Co2 Cu1 Pt1 Si6 Ti2 (Pm) by DFT (r2SCAN) => mass per unit volume 5.962 g/cm³, average nearest-neighbor distance ⟨dNN⟩ 2.325 Å, cell length a 6.231 Å, unit cell dimension b 3.629 Å, lattice parameter c 8.160 Å, lattice parameter β (conventional cell) 104.7 deg
intermetallic Be₅Fe (F4̄3m), -3% uniaxial strain along [001] by DFT-PBEsol => mass per unit volume 3.507 g/cm³, average nearest-neighbor distance ⟨dNN⟩ 2.125 Å, shortest Be–X distance (X in the first shell) 2.015 Å, maximum first-shell bond length around beryllium 2.495 Å, average Poisson strain 0.730 %; vs experiment: unstrained Be5Fe (phase not stated): density 3.289 g/cm³ (X-ray density)
intermetallic TaNbCr₄Mo₂ (P4̄m2) by DFT (r2SCAN) => mass per unit volume 9.956 g/cm³, average nearest-neighbor distance ⟨dNN⟩ 2.630 Å, cell length a 4.297 Å, lattice parameter c 6.087 Å, average Cr-site bond length (8 nearest neighbors) 2.633 Å
As2 B7 In1 P6 (P3m1) by DFT (r2SCAN) => mass per unit volume 3.959 g/cm³, average nearest-neighbor distance ⟨dNN⟩ 2.020 Å, cell length a 3.190 Å, lattice parameter c 25.04 Å, average In-site bond length (4 nearest neighbors) 3.088 Å
intermetallic V₃Fe₄ (I4/mmm) by DFT-PBEsol (remark: doubtful) => mass per unit volume 7.710 g/cm³, average nearest-neighbor distance ⟨dNN⟩ 2.443 Å, cell length a 2.875 Å, lattice parameter c 19.61 Å, average V-site bond length (8 nearest neighbors) 2.484 Å
VW3S3Se5 (P3m1) by r²SCAN+D3(BJ) => mass per unit volume 7.784 g/cm³, average nearest-neighbor distance ⟨dNN⟩ 2.466 Å, cell length a 3.251 Å, lattice parameter c 25.49 Å, average V-site bond length (6 nearest neighbors) 2.467 Å
lanthanum bismuth telluride La₄Bi₃Te (P2/c) by DFT (r2SCAN) => mass per unit volume 7.498 g/cm³, average nearest-neighbor distance ⟨dNN⟩ 3.295 Å, cell length a 8.105 Å, unit cell dimension b 9.366 Å, lattice parameter c 8.110 Å, lattice parameter β (conventional cell) 109.5 deg
intermetallic PtAl₂ (I4/mmm) by DFT (r2SCAN) => mass per unit volume 9.198 g/cm³, average nearest-neighbor distance ⟨dNN⟩ 2.587 Å, cell length a 3.381 Å, lattice parameter c 7.867 Å, average Pt-site bond length (14 nearest neighbors) 2.894 Å; vs experiment: PtAl2 (Fm-3m): density 7.963 g/cm³ (X-ray)
C₉H₇Bi₃ (P1̄) by rVV10 => mass per unit volume 4.819 g/cm³, average nearest-neighbor distance ⟨dNN⟩ 1.360 Å, cell length a 3.758 Å, unit cell dimension b 9.892 Å, lattice parameter c 14.55 Å, mean first-shell distance at the Bi site 2.354 Å
intermetallic CaMn₂Sn₂ (I4/mmm) by DFT-PBEsol (remark: not the ground state) => mass per unit volume 6.238 g/cm³, average nearest-neighbor distance ⟨dNN⟩ 2.722 Å, cell length a 4.145 Å, lattice parameter c 12.01 Å, average Mn-site bond length (4 nearest neighbors) 2.585 Å
intermetallic SrCoCuZn (R3m) by DFT (r2SCAN) => mass per unit volume 5.504 g/cm³, average nearest-neighbor distance ⟨dNN⟩ 2.600 Å, cell length a 4.241 Å, lattice parameter c 16.01 Å, average Co-site bond length (6 nearest neighbors) 2.510 Å
Hg1 Pb3 S1 Se3 (Cm) by hybrid DFT (HSE06) => mass per unit volume 7.665 g/cm³, average nearest-neighbor distance ⟨dNN⟩ 2.678 Å, cell length a 15.52 Å, unit cell dimension b 4.397 Å, lattice parameter c 7.136 Å, lattice parameter β (conventional cell) 103.8 deg
palladium cobalt silicide Pd₆CoSi₇ (P4/mmm) by DFT-PBEsol => mass per unit volume 7.973 g/cm³, average nearest-neighbor distance ⟨dNN⟩ 2.572 Å, cell length a 2.934 Å, lattice parameter c 21.62 Å, average Pd-site bond length (8 nearest neighbors) 2.615 Å
intermetallic Au₄Pt₃ (Imm2) by DFT-PBEsol => mass per unit volume 20.24 g/cm³, average nearest-neighbor distance ⟨dNN⟩ 2.794 Å, cell length a 2.821 Å, unit cell dimension b 4.018 Å, lattice parameter c 19.88 Å, average Au-site bond length (12 nearest neighbors) 2.842 Å
cadmium zinc antimonide Cd₂ZnSb₂ (P3m1) by DFT-PBEsol => mass per unit volume 7.109 g/cm³, average nearest-neighbor distance ⟨dNN⟩ 2.860 Å, cell length a 4.374 Å, lattice parameter c 7.524 Å, mean first-shell distance at the Cd site 2.971 Å
Bi4 Cd2 Ge1 Sn1 (Ama2) by DFT (r2SCAN) => mass per unit volume 7.059 g/cm³, average nearest-neighbor distance ⟨dNN⟩ 2.821 Å, cell length a 9.452 Å, unit cell dimension b 9.411 Å, lattice parameter c 13.24 Å, average Bi-site bond length (4 nearest neighbors) 2.883 Å
sodium copper indium selenide NaCuIn₂Se₄ (I4̄2m) by DFT (r2SCAN) => mass per unit volume 4.815 g/cm³, average nearest-neighbor distance ⟨dNN⟩ 2.522 Å, cell length a 5.978 Å, lattice parameter c 12.20 Å, average Na-site bond length (4 nearest neighbors) 2.762 Å
A15 Nb₃Sn (Pm3̄n), -2% biaxial strain in the (110) plane by DFT (r2SCAN) => mass per unit volume 8.979 g/cm³, average nearest-neighbor distance ⟨dNN⟩ 2.687 Å, shortest Nb–X distance (X in the first shell) 2.599 Å, maximum first-shell bond length around niobium 3.353 Å, strain along the (110) plane normal 2.571 %; vs experiment: unstrained Nb3Sn (Pm-3n): density 8.91 g/cm³ (x-ray lattice parameters)
silver copper yttrium telluride Ag₃CuY₄Te₈ (P4̄) by DFT (r2SCAN) => mass per unit volume 5.075 g/cm³, average nearest-neighbor distance ⟨dNN⟩ 2.795 Å, cell length a 6.535 Å, lattice parameter c 13.51 Å, average Y-site bond length (4 nearest neighbors) 2.952 Å
PbHgSn2SeS3 (Cm) by DFT-PBEsol => mass per unit volume 7.019 g/cm³, average nearest-neighbor distance ⟨dNN⟩ 2.766 Å, cell length a 13.57 Å, unit cell dimension b 4.057 Å, lattice parameter c 7.101 Å, lattice parameter β (conventional cell) 96.85 deg
D022 Mn₃Ga by DFT-PBEsol (remark: not the ground state) => mass per unit volume 8.299 g/cm³, average nearest-neighbor distance ⟨dNN⟩ 2.518 Å, cell length a 3.717 Å, lattice parameter c 6.795 Å, average Mn-site bond length (14 nearest neighbors) 2.675 Å; vs experiment: density 7184 kg/m³, or 7.184 g/cm³ (tetragonal, 300 K, from X-ray cell), a = 3.909, c = 7.098 Å (300 K, powder XRD)
Ca1 Cl6 Rb1 Sb1 (P312) by hybrid DFT (HSE06) => mass per unit volume 2.444 g/cm³, average nearest-neighbor distance ⟨dNN⟩ 2.747 Å, cell length a 7.086 Å, lattice parameter c 7.187 Å, average Rb-site bond length (6 nearest neighbors) 3.354 Å
lead cadmium tin selenide Pb₂Cd₂SnSe₅ (R3m), R3m order with 25% unlike pairs by DFT (r2SCAN) => mass per unit volume 7.267 g/cm³, average nearest-neighbor distance ⟨dNN⟩ 2.936 Å
PtMoO4 (P2/c) by DFT (r2SCAN) => mass per unit volume 8.767 g/cm³, average nearest-neighbor distance ⟨dNN⟩ 1.939 Å, cell length a 4.607 Å, unit cell dimension b 5.752 Å, lattice parameter c 5.078 Å, lattice parameter β (conventional cell) 91.24 deg